tetragonal Rb₂InAlSe₄ (I4̄2m) was studied in PBEsol (remark: without LO-TO splitting), where its maximum zone-center phonon frequency (no LO-TO splitting) equals 346 cm^-1.
trigonal HfMoCN (P3m1) was studied in MACE-MPA-0 (machine-learned potential), where its lowest ω_opt(Γ) (< 0 if imaginary) equals 80.26 cm^-1.
Within GFN1-xTB (tight binding), monoclinic ordered Ga₀.₅Al₀.₅P (Cm) (+0.8% equibiaxial strain in (001)) is found to have a ΔE vs. the undeformed cell of 1.041 meV per atom and an average in-plane normal stress (+ tensile, − compressive) of 0.954 GPa.
trigonal Hf₃Ta₂S₆Se₄ (P3m1) (+2.4% equibiaxial strain in (0001)) was studied in LDA, where its density of states N(E) averaged over approximately E_F ± 0.4 eV equals 0.322 states/eV per atom.
Within revPBE+SOC, cubic cesium lead tribromide (P = 4.5 GPa) is found to have a volume of 37.6 Å3/atom. When CsPbBr3 (Pm-3m) at ambient pressure is measured, the volume is 40.45 Å³/atom (diffraction).
Within CHGNet 0.3.0 (machine-learned potential), hexagonal cadmium sulphide (P6₃mc) is found to have a volume of 26.2 Å3/atom. In experiments on CdS (F-43m), the volume is 24.81 Å³/atom (diffraction).
WTiO4 (P21/c) (-1% uniaxial strain along [100]) was studied in PET-OMat-S (machine-learned potential), where its volume equals 11.5 Å3/atom.
Within HSE06, a free-standing 2D crystal of nickel dioxide (strained +1.5% along both in-plane axes) is found to have a CBM depth below vacuum of 6.80 eV.
Within HSE06@PBE, orthorhombic tantala (Cmmm) (-2% uniaxial deformation along [010]) is found to have a computed bandgap of 3.87 eV. Experimentally, unstrained Ta2O5 (phase not stated) has a band gap of 4.0 eV (approximate).
Within HSE06@PBE, monoclinic Cs₃KAg₂Sb₂ (Pm) is found to have a computed bandgap of 1.63 eV.
Within PBEsol, monoclinic Na₈Ti₃SnO₁₂ (C2) (P = 4 GPa) is found to have a volume of 10.8 Å3/atom.
Within PBE, a free-standing 2D crystal of WSeTe (strained +1% along both in-plane axes) (remark: doubtful) is found to have a CBM depth below vacuum of 3.35 eV.
huntite-type HoFe₃B₄O₁₂ (R32) was studied in PBE+U, where its heat of formation equals -2.59 eV per atom.
Within PBE, IrIn6Si2O8 (Fm-3m) (-1.2% biaxial strain in the (001) plane) (remark: doubtful) is found to have a density of states N(E) averaged over approximately E_F ± 0.4 eV of 0.140 states/eV per atom.
orthorhombic Hf₂ZrNbSi₄ (Pmm2) was studied in PET-MAD-S 1.6 (machine-learned potential) (remark: without LO-TO splitting), where its maximum zone-center phonon frequency (no LO-TO splitting) equals 374 cm^-1.
Within PBEsol, rhombohedral GaAlPSb (R3m) is found to have a hole eff. mass (directional harmonic avg.) of 0.144 mₑ.
Within PET-OMat-S (machine-learned potential), Pt2GeSi (Cm) (remark: without LO-TO splitting) is found to have a maximum zone-center phonon frequency (no LO-TO splitting) of 379 cm^-1.
cubic perovskite cesium thallium trichloride (Fm3̄m) was studied in HSE06@PBE, where its computed bandgap equals 1.00 eV. In the lab, CsTlCl3 (double perovskite) shows a band gap of 2.5 eV (indirect).
TiO2 (P6222) was studied in PBEsol, where its mean clamped-ion dielectric constant equals 3.663, its isotropically averaged refractive index n(λ → ∞) equals 1.914 and its Δn (n_e − n_o) equals 0.036. In experiments on TiO2 (phase not stated), the refractive index is 2.9 (at 488 nm, 298 K). In experiments on TiO2 (rutile, P42/mnm), the electronic permittivity is 7.33 (low temperature) and the size of the birefringence is 0.287 (at 589 nm).
Within PBEsol, cubic ZrOSe (P2₁3) (remark: without LO-TO splitting) is found to have a maximum zone-center phonon frequency (no LO-TO splitting) of 528 cm^-1.
Cs2AuAsI6 (P4/mmm) (on the lattice of Cs2AuSbI6) was studied in r2SCAN (remark: doubtful), where its density of states N(E) averaged over approximately E_F ± 0.2 eV equals 0.282 states/eV per atom.
tetragonal Bi₂ScAlO₆ (P4/mmm) was studied in PBE, where its electron band mass equals 0.17 mₑ.
orthorhombic AgV₅O₈ (Pmna) was studied in r2SCAN, where its total magnetic moment per atom equals 0.71 μB/atom.
trigonal ordered Cd₀.₅Zn₀.₅S (P3m1) was studied in WC, where its computed bandgap equals 1.15 eV.